At the HSE06 level, Sr2CaB6O12 [R-3] shows an average volume per atom of 11.9 Å^3/atom.

At the PBEsol level, Pb3Hg2S4Te [R3m] (at 4 GPa) shows an average volume per atom of 23.4 Å^3/atom.

At the PBEsol level, PtPdTa6 [Pm-3] (ε_[111] = -0.8%, uniaxial) shows an average volume per atom of 16.9 Å^3/atom.

At the PBEsol level, beta-zirconium monosilicide [Cmcm] (ε_[001] = -1%, uniaxial) shows an average volume per atom of 17.2 Å^3/atom. Experiment gives unstrained ZrSi (Cmcm) a volume of 17.49 Å³/atom (diffraction).